Calculated properties

We ran PBE on PbHgSe2 (R-3m) and found that its Fermi-surface average of v_F is 4.604 10⁵ m/s, its single-crystal elastic constant C11 is 68.11 GPa, its single-crystal elastic constant C12 is 47.52 GPa, its single-crystal elastic constant C13 is 39.13 GPa, its single-crystal elastic constant C33 is 70.84 GPa and its single-crystal elastic constant C44 is 7.29 GPa.

When CdZn3S2Se2 (P3m1) (+1.2% uniaxial strain along [1-100]) is calculated with Stillinger-Weber (force field), the volume is 22 Å³/atom.

We ran optB86b-vdW on GeTiCSn (R3m) (remark: doubtful: it includes the strain energy of another functional's geometry) and found that its E_form is 0.2 eV/atom.

When TiBiFe2O6 (R3, No. 146) (at 3 GPa) is calculated with LAK, the magnetic moment per atom is 0.0 μB/atom.

We ran LDA on CdGe3Cu2O6 (P4mm) and found that its theoretical bandgap energy is 0.0 eV.

We ran PET-MAD-S 1.6 (machine-learned potential) on Ga7P6As (R3m, No. 160) and found that its lowest Γ-point phonon frequency excluding acoustic modes (imaginary reported as negative) is 41.54 1/cm.

When InScZnO4 (R3m, No. 160) (+3% uniaxial strain along [1-100]) is calculated with LAK, the volume is 13 Å³/atom.

We ran PET-OMAD-S+D3(BJ) (machine-learned potential) on Ga4TeSe3 (P3m1, No. 156) and found that its volume is 24 Å³/atom.

When In3P2Sb (I-4m2, No. 119) (at 4.5 GPa) is calculated with rSCAN, the theoretical minimum direct band gap is 0.591 eV.

When hexagonal-diamond Ge (P63/mmc) is calculated with PBEsol, the arithmetic mean of the Voigt and Reuss shear moduli is 46.31 GPa, the modulus of elasticity (Hill average) is 112.8 GPa, the single-crystal elastic constant C11 is 135.9 GPa, the single-crystal elastic constant C12 is 37.99 GPa, the single-crystal elastic constant C13 is 25.42 GPa and the single-crystal elastic constant C33 is 150.7 GPa. In the lab, Ge (Fd-3m) shows a shear modulus of 55.3 GPa and a Young's modulus of 141 GPa (orientation average).

We ran PBEsol on CsKNb2O6 (P4/mmm) and found that its volume is 13 Å³/atom.

When SnGe3Si2N8 (Pm, No. 6) (+4.5% shear strain between [001] and [010]) is calculated with HSE06, the theoretical minimum direct band gap is 3.710 eV.